{"compound": "Ba3La4O9", "space_group": "#155", "method": "DFT-r2SCAN", "volume per atom [Å³/atom]": 19.8}
{"compound": "ZrPd2", "space_group": "#70", "method": "DFT-r2SCAN", "heat of formation [eV per atom]": -0.79}
{"compound": "Ta3W2", "space_group": "R-3m", "method": "EAM (force field)", "volume per atom [Å³/atom]": 17.1}
{"compound": "tantalum disulfide (TaS2)", "space_group": "#166", "system": "[11-20], [1-100] shear strain component = +2.25%", "method": "rVV10", "mean density of states in a window of roughly ±0.2 eV centred on E_F [states/eV per atom]": 0.544, "average v_F [10⁵ m/s]": 4.946, "energy difference ΔE with respect to the unstrained lattice [meV atom⁻¹]": 1.854, "tangential stress [GPa]": 1.280}
{"compound": "CdIrZn2", "space_group": "#119", "method": "DFT-HSE06", "calculated bandgap energy [eV]": 0.00}
{"compound": "KNaZn2Sb2", "space_group": "#164", "method": "MN15-L", "hole effective mass (harmonic mean over directions) [m_e]": 0.145}
{"compound": "HgZn4SeTe4", "space_group": "#8", "system": "under biaxial strain of +1.5% in the (001) plane, other dimensions fixed", "method": "DFT-PBEsol", "lowest Γ-point phonon frequency excluding acoustic modes (imaginary reported as negative) [1/cm]": 28.21}
{"compound": "Ba4AsBr2Cl3", "space_group": "Imm2", "method": "DFT-PBEsol", "isotropic aggregate V_S [km/s]": 1.661, "Debye temperature Θ_D from the average sound velocity [K]": 166.0}
{"compound": "NaAlSe2", "space_group": "C2/c", "method": "HISS", "calculated bandgap energy [eV]": 4.07}
{"compound": "Co3Ge", "space_group": "I4/mmm", "method": "DFT-HSE06", "remark": "doubtful", "lowest Γ-point phonon frequency excluding acoustic modes (imaginary reported as negative) [1/cm]": -193.6}
{"compound": "lead tetrachloride (PbCl4)", "space_group": "#121", "method": "SevenNet-l3i5+D3(BJ) (machine-learned potential)", "volume per atom [Å³/atom]": 31.5, "observed": "PbCl4 (C2/c): volume = 30.40 Å³/atom (150 K, diffraction)"}
{"compound": "VFePt2", "space_group": "#123", "method": "WC", "remark": "doubtful", "total magnetic moment per atom [Bohr magnetons per atom]": 0.23}